DFT results

tellurobismuthite (bismuth telluride)
functional: PBEsol
E_f: -0.22 eV/atom
expt.: formation enthalpy -77.4 kJ/mol, or -0.16 eV/atom (298 K)

Tl6SI4 [P4/mnc]
functional: r²SCAN
E_f: -0.70 eV/atom
expt.: formation enthalpy -595.1 kJ/mol (298 K, EMF)

X2-yttrium orthosilicate [C2/c]
functional: r²SCAN
E_f: -3.66 eV/atom
expt.: formation enthalpy -2868 kJ/mol (high-temperature drop solution calorimetry)

Ti3GeC2 MAX phase
functional: HSE06+D3
E_f: -1.04 eV/atom

Pb3(B3O7)(NO3) [Pnma]
functional: r2SCAN+rVV10
E_f: -1.77 eV/atom

SnGeS3 [P21/c]
functional: r²SCAN
E_f: -0.45 eV/atom

CeIn3 [Pm-3m]
functional: r²SCAN
E_f: -0.54 eV/atom
expt.: formation enthalpy -47.88 kcal/mol (AuCu3 type, 298 K, DTA)

NbS2Cl2 [C2/m]
functional: r2SCAN+D3
E_f: -1.26 eV/atom

pyrochlore Sn2Ta2O7
functional: r2SCAN+D3
E_f: -2.38 eV/atom

CoP2 (cobalt diphosphide) [P21/c]
functional: vdW-DF-cx
E_f: -0.63 eV/atom

CaMn2O4 [Pbcm]
functional: PBE+U
E_f: -2.38 eV/atom

B2 YRh, on the r2SCAN structure
functional: RPA
E_f: -0.85 eV/atom
expt.: formation enthalpy -152.2 kJ/mol, or -0.7887 eV/atom (powder, direct synthesis calorimetry at 1473 K)

YGa [Cmcm]
functional: LDA
E_f: -0.71 eV/atom
expt.: formation enthalpy -140 kJ/mol (powder, high-temperature direct synthesis calorimetry)

euclase (BeAlSiO4(OH))
functional: PBE
E_f: -2.54 eV/atom
expt.: formation enthalpy -2533 kJ/mol (euclase, 298 K)

Cs3Nb2AsSe11 [Cc]
functional: r²SCAN
E_f: -0.91 eV/atom

β-iron monoboride [Pnma]
functional: BEEF-vdW, with its ensemble's spread
E_f: -0.32 eV/atom
expt.: formation enthalpy -71.2 kJ/mol (powder, 298 K)